Calculated properties

crystal  space group  functional  V/N [Å3/atom]  observed
MgHg3Te4  P-4m2  PET-MAD-S 1.6 (machine-learned potential)  35.1  -
AlB2-type YB2  P6/mmm  DFT-PBEsol  11.8  volume = 12.12 Å³/atom (diffraction)
Ba3Pd3Zn3AlSi2  Cm  MACE-MPA-0 (machine-learned potential)  24.4  -
ZrTeS4  P2/m  DFT (LDA)  22.2  -